DFT results

Task: estimate the HSE06@PBE result for a two-dimensional crystal of hexagonal InGaSSe (P63mc) (2 layers thick) (remark: doubtful).
Answer: electron affinity 3.68 eV

Task: estimate the PET-MAD-S 1.6 (machine-learned potential) result for orthorhombic zinc tin nitride (ZnSnN2) (Pca21).
Answer: volume 13.6 Å³ per atom

Task: estimate the PET-OMAD-S (machine-learned potential) result for vanadium on the hafnium site in tetragonal hafnium zirconium nitride (HfZrN2) (P4/mmm) (site fraction 1/8).
Answer: substitution energy 2.18 eV

Q: What does rigid-ion Morse (force field) give for the ferroelectric orthorhombic ZrO2 (100) surface (10.5 Å slab)?
A: The surface energy is 2.40 J/m².
As measured, ZrO2 (monoclinic, P21/c) has a mean surface energy of 2.9 J/m² (surface enthalpy, hydrated surface, averaged over facets, calorimetry on nanoparticles).

Q: What does r2SCAN meta-GGA give for the point defect Cd_Ag in cubic intermetallic Na3AgIn2 (Fd-3m) (site fraction 1/4)?
A: The substitution energy is 0.00 eV.

Task: estimate the DFT-LDA result for the NiAs-type FeTe (10-10) surface (10.7 Å slab).
Answer: work function 4.77 eV
Experimentally, FeTe (P4/nmm) has a work function of 4.43 eV (film, 10 layers, (001) face, UPS).

Task: estimate the GGA-PBE result for cubic ScF3.
Answer: mean electronic relative permittivity 2.223, long-wavelength refractive index (mean over directions) 1.491 and birefringence (extraordinary less ordinary index) 0.000
In the lab, it shows a refractive index of 1.4 (single crystal, refractometry at 589 nm).

Q: What does GGA-PBEsol give for GaAl4Sb5 (R3m)?
A: The lattice constant a is 4.357 Å, the lattice constant c is 53.27 Å, the density is 4.473 g/cm³, the mean distance to the nearest neighbour is 2.664 Å and the shortest distance between two atoms is 2.649 Å.

Q: What does HSE06 hybrid DFT give for ZnCdCu2F8 (I422)?
A: The largest spin moment on one atom is 0.820 μB.

Task: estimate the GGA-PBE result for monoclinic In2Al2P3As (Cm).
Answer: lattice constant a 7.072 Å, lattice constant b 4.085 Å, lattice constant c 13.62 Å, density 3.870 g/cm³, mean distance to the nearest neighbour 2.461 Å and mean distance from Al to its 4 nearest neighbours 2.442 Å

Task: estimate the GGA-PBEsol result for the monoclinic Si2C3 (001) surface (C2/m) (16.9 Å slab).
Answer: work function 5.38 eV

Q: What does GGA-PBEsol give for TaNbN2 (Pmm2)?
A: The lattice constant a is 2.865 Å, the lattice constant b is 2.931 Å and the lattice constant c is 5.074 Å.